DFT results

Li2Mg2TlGaO6 [C2], -0.75% biaxial strain in the (001) plane | DD-r²SCANH | computed min. direct gap: 4.714 eV
Y₆WO₁₂ [R-3, #148] | DD-RSH-CAM | computed min. direct gap: 6.084 eV
alpha-tin monosulfide [Pnma, #62], biaxially strained by +3% in the (100) plane | hybrid DFT (HSE06) (remark: doubtful: the result may owe much to the strain of another method's geometry) | computed min. direct gap: 1.819 eV; vs experiment: unstrained SnS (alpha-SnS, orthorhombic Pnma): smallest direct gap = 1.39 eV (single crystal, 27 K, spectroscopic ellipsometry)
CsKWO₂F₄ [Cm, #8], under biaxial strain of +3% in the (001) plane, other dimensions fixed | RS-DDH | computed min. direct gap: 7.121 eV
KHCl2 [I4/mcm], on the lattice of KHBr2 | hybrid DFT (HSE06) | computed min. direct gap: 6.394 eV
α-PbO2-type SnO2 [Pbcn], +3.6% shear strain between [010] and [100] | DSH | computed min. direct gap: 4.312 eV; vs experiment: SnO2 (Pbcn): band gap = 3.74 eV (film, optical transmission)
YSeO [Cmce, #64], lattice parameters set to YSO values | hybrid DFT (HSE06) | computed min. direct gap: 2.362 eV
beta-NaFeO2-type magnesium silicon nitride | r²SCANh | computed min. direct gap: 5.937 eV; vs experiment: MgSiN2 (Pna21): smallest direct gap = 6.35 eV (film, optical transmittance)
CsBaSrO6I [R3] | CAM-B3LYP | computed min. direct gap: 7.215 eV
wurtzite GaP [P63mc] | GW (G0W0 from HSE06) | computed min. direct gap: 2.541 eV; vs experiment: GaP (P63mc): band gap = 2.19 eV (nanostructure, film, 10 K, photoluminescence excitation)
YScInN₃ [P3m1, #156] | hybrid DFT (HSE06) | computed min. direct gap: 3.142 eV
r-BN [R3m], -2% uniaxial strain along [11-20] | DFT (LDA) | computed min. direct gap: 4.620 eV; vs experiment: BN (hexagonal (layered), P63/mmc): smallest direct gap = 6.42 eV (film, 300 K, photocurrent excitation spectroscopy)
RbLiGa2S4 [I-4], +2% biaxial strain in the (100) plane | DD-RSH-CAM | computed min. direct gap: 4.232 eV
Mg₅ZnO₆ [P-6m2, #187], biaxially strained by +2% in the (11-20) plane | hybrid DFT (HSE06) | computed min. direct gap: 4.433 eV
AlInGa2S4Se2 [P1], +2.4% uniaxial strain along [010] | DFT (LDA) | computed min. direct gap: 0.689 eV
Bi₃InSe₆ [R3m, #160] | HSE06+D3(BJ) | computed min. direct gap: 0.768 eV
silicon carbide [P4₂/mnm, #136], uniaxially strained by -1% along [100] | hybrid DFT (HSE06) | computed min. direct gap: 3.813 eV; vs experiment: unstrained SiC (3C, F-43m): smallest direct gap = 6.0 eV (298 K)
K₂TeBr₃Cl₃ [Cm, #8] | DFT (r2SCAN) | computed min. direct gap: 2.792 eV
Cs₂SrZn₂S₄ [C2/m, #12] | PBEsol0 | computed min. direct gap: 3.976 eV
fluorite-type SrCl2 [Fm-3m], -2.4% biaxial strain in the (111) plane | DFT-PBEsol | computed min. direct gap: 5.334 eV; vs experiment: unstrained SrCl2 (Fm-3m): band gap = 7.5 eV (Cl K and L2)
Ca3TaN3 [Cmcm] | HSE12s | computed min. direct gap: 1.185 eV
LiCuHfBr₆ [R3, #146], sheared by +1.5% between the [1-100] and [0001] axes | rVV10 | computed min. direct gap: 1.935 eV
Ga₄CN₂O [I-42m, #121], lattice parameters set to Al₄CN₂O values | hybrid DFT (HSE06) | computed min. direct gap: 3.403 eV
Sc₂InAlN₄ [P3m1, #156] | DD-RSH-CAM | computed min. direct gap: 2.987 eV
Rb₄AuI₂Cl [P2/m, #10], lattice parameters set to Cs₄AuI₂Cl values | hybrid DFT (HSE06) | computed min. direct gap: 3.964 eV
GaAlAsSb [Pmc2₁, #26], biaxially strained by +1% in the (100) plane | SCAN0 | computed min. direct gap: 1.593 eV | E(ε) − E(0): 1.910 meV per atom | direction-averaged in-plane stress σ_ip (positive for tension): 1.443 GPa
AgCuSc₂Se₄ [I-42m, #121], uniaxial strain ∥ [001]: +1.5%, transverse dimensions constant | HLE17 | computed min. direct gap: 1.773 eV
Cd₂TiSe₂S₂ [Fmm2, #42], lattice parameters set to Cd₂SnSe₂S₂ values | LAK | computed min. direct gap: 2.000 eV
HfTi3Si2C6 [P3m1] | DD-PBE0 | computed min. direct gap: 1.236 eV
Mg₄ZnO₅ [R-3m, #166] | BLYP | computed min. direct gap: 3.731 eV
Li₂PbGeSe₂S₂ [Fmm2, #42] | hybrid DFT (HSE06) | computed min. direct gap: 2.736 eV
MgCN2 [R-3m], +2.25% biaxial strain in the (0001) plane, other dimensions held | TASK | computed min. direct gap: 6.571 eV